Pd<sub>5</sub>Co<sub>2</sub>Sn (space group I4/mmm) was studied in MACE-MPA-0 (machine-learned potential), where its elastic constant C44 equals 69.91 GPa, its Poisson's ratio (Hill average) equals 0.338, its longitudinal speed of sound in a polycrystal equals 4.644 km/s, its transverse speed of sound in a polycrystal equals 2.297 km/s and its elastic Debye temperature equals 311.0 K.
Within DFT-LDA, SrAuAg (space group C2/m) is found to have a volume of 23.3 Å³ per atom.
Within GGA-PBEsol, MnCo4Fe4 (space group I4/mmm) (remark: doubtful) is found to have a net moment of 0.61 μB per atom.
Within PET-OMat-S (machine-learned potential), MoNb2AlC3 (space group R3m) is found to have a volume of 11.8 Å³ per atom.
manganese monoboride (space group Cmcm) (+1.6% biaxial strain in the (010) plane, other dimensions held) was studied in HSE, where its calculated band gap equals 0.00 eV. Experimentally, unstrained MnB (Pnma) has a band gap of 0 eV (a metal, no gap).
wilkmanite (Ni3Se4) (space group C2/m) was studied in revTPSS, where its density of states within about 0.2 eV of the Fermi level equals 0.572 states/eV per atom.
Within GGA-PBEsol, trirutile-type nickel tantalate is found to have a largest spin moment on one atom of 1.538 μB. Experiment gives NiTa2O6 (P42/mnm) an ordered moment of 1.6 μB (for Ni, 1.5 K, neutron powder diffraction).
Cd<sub>5</sub>Cu (space group P4/mmm) was studied in PBEsol+SOC, where its density of states within about 0.2 eV of the Fermi level equals 0.363 states/eV per atom.
WAl2OF5 (space group I4mm) was studied in GGA-PBEsol, where its volume equals 16.7 Å³ per atom.
ordered MnCoPdGa<sub>0.5</sub>Al<sub>0.5</sub> (space group P-4m2) was studied in GGA-PBEsol, where its net moment equals 1.24 μB per atom.
Within HSE, NiAgCu6 (space group Pmm2) (-1% biaxial strain in the (010) plane) is found to have a density of states within about 0.2 eV of the Fermi level of 0.282 states/eV per atom, an energy relative to the unstrained cell of 2.053 meV/atom and a mean in-plane stress, positive in tension of -2.751 GPa.
C<sub>3</sub>H<sub>3</sub>BrN<sub>2</sub>O<sub>3</sub> (space group P2<sub>1</sub>/m) (+1% biaxial strain in the (100) plane, other dimensions held) was studied in r2SCAN+D3(BJ), where its calculated smallest direct gap equals 3.347 eV.
Within HSE, Sn2C13Si (space group P3m1) (remark: doubtful: it includes the strain energy of another functional's geometry) is found to have an energy of formation of 0.98 eV per atom.
ordered Si<sub>0.125</sub>Ge<sub>0.875</sub> (space group P-4m2) was studied in r²SCAN, where its shear modulus (Hill average) equals 57.73 GPa, its Young's modulus (Hill average) equals 138.1 GPa, its elastic constant C11 equals 161.5 GPa, its elastic constant C12 equals 19.79 GPa and its elastic constant C13 equals 46.64 GPa.
Within HSE06+D3(BJ), 3R-Lu<sub>2</sub>CCl<sub>2</sub> (-2% uniaxial strain along [1-100]) is found to have a calculated smallest direct gap of 1.759 eV.
Within rev-vdW-DF2, In3Al3Se2Te4 (space group Cm) (+1% biaxial strain in the (001) plane) is found to have an energy relative to the unstrained cell of 0.979 meV/atom and a mean in-plane stress, positive in tension of 0.492 GPa.
Mg<sub>5</sub>SnS<sub>4</sub>Te<sub>2</sub> (space group P3m1) was studied in TASK, where its hole mass (harmonic mean over directions) equals 0.582 m_e.
Within AM05, Cr3Sn (space group Pm-3n) (on the lattice of Cr3Al) is found to have a density of states within about 0.2 eV of the Fermi level of 0.795 states/eV per atom and a largest spin moment on one atom of 0.000 μB.
ordered Ga<sub>0.5</sub>In<sub>0.5</sub>N (space group P-3m1) was studied in MACE-MPA-0+D3(BJ) (machine-learned potential), where its energy of formation equals -0.09 eV per atom.
Within r2SCAN+D3(BJ), SrB<sub>2</sub>PbO<sub>6</sub> (space group R-3) is found to have a mean electron mass of 0.84 electron masses.
Mn2FeCoNi2 (space group P3m1) (on the lattice of Mn2FePtNi2) was studied in r²SCAN, where its density of states within about 0.2 eV of the Fermi level equals 0.830 states/eV per atom, its spin polarisation near the Fermi level equals -63.10 % and its largest spin moment on one atom equals 3.803 μB.
KCdCrBr<sub>6</sub> (space group P312) (+1% biaxial strain in the (0001) plane) was studied in HSE, where its net moment equals 0.33 μB per atom.
Within HSE06+D3, magnesium metagermanate (space group P2<sub>1</sub>/m) (-3% uniaxial strain along [010]) is found to have a lattice constant a of 5.542 Å, a lattice constant b of 2.885 Å, a lattice constant c of 7.480 Å, a density of 4.055 g/cm³, a mean distance to the nearest neighbour of 1.777 Å and a shortest distance from Ge to its first shell of neighbours of 1.714 Å. Experimentally, unstrained MgGeO3 (ilmenite, R-3) has a density of 4.97 g/cm³.
Within mTASK, C<sub>5</sub>N<sub>4</sub> (space group R3c) is found to have a median energy of the optical transitions of 9.812 eV.